r2SCAN predicts that orthorhombic IrNiGe2 (100) (No. 31) (d_slab = 7.3 Å) has a workfunction of 4.76 eV.
r2SCAN predicts that monoclinic Ti2V2CN (100) (No. 12) (d_slab = 10.2 Å) has a workfunction of 3.72 eV.
r2SCAN predicts that tetragonal NaMnP (100) (No. 129) (d_slab = 7.4 Å) (remark: doubtful) has a workfunction of 3.04 eV.
LDA gives rhombohedral AlCu (11-20) (No. 166) (d_slab = 8.3 Å) a workfunction of 4.68 eV.
PBE gives the (100) surface of LaNiSi (I41md) (8.4 Å film) a workfunction of 3.24 eV.
PBE+D3(BJ) predicts that a nanosheet of rhombohedral ZnSiCS (No. 160) (2-layer-thick film) (remark: doubtful) has a workfunction of 3.94 eV.
WC gives the (010) surface of WMo3 (Cmmm) (6.7 Å film) a workfunction of 4.52 eV.
PBE+D3(BJ) gives a nanosheet of 2H-TaS2 (3-layer-thick film) a workfunction of 5.94 eV. In experiments on TaS2 (P63/mmc), the work function is 5.6 eV.
PW91 predicts that tetragonal MoCrAl (110) (No. 107) (d_slab = 6.6 Å) (remark: doubtful) has a workfunction of 4.64 eV.
r2SCAN gives cubic Li3In (110) (No. 225) (d_slab = 4.7 Å) a workfunction of 3.18 eV.
LDA gives hexagonal SiC (10-10) (No. 194) (d_slab = 5.0 Å) a workfunction of 5.96 eV. Experimentally, SiC (4H, P63mc) has a work function of 4.5 eV.
PBEsol predicts that hexagonal ScHf5 (10-10) (No. 189) (d_slab = 4.8 Å) has a workfunction of 3.48 eV.
PBEsol gives orthorhombic ordered Zr0.5Ti0.5Si2 (010) (No. 38) (d_slab = 7.2 Å) a workfunction of 4.40 eV.
PBE gives a slab model of the (100) surface of ScAg2 (thickness ~7 Å, Mg replacing the outermost Ag atoms) a workfunction of 3.56 eV.
PBE predicts that monoclinic ordered Hf0.6Ti0.4N (100) (No. 12) (d_slab = 4.5 Å) has a workfunction of 4.22 eV.
PBE gives a slab model of the (001) surface of MnSe (thickness ~8 Å, Ni replacing the outermost Mn atoms) a workfunction of 4.68 eV.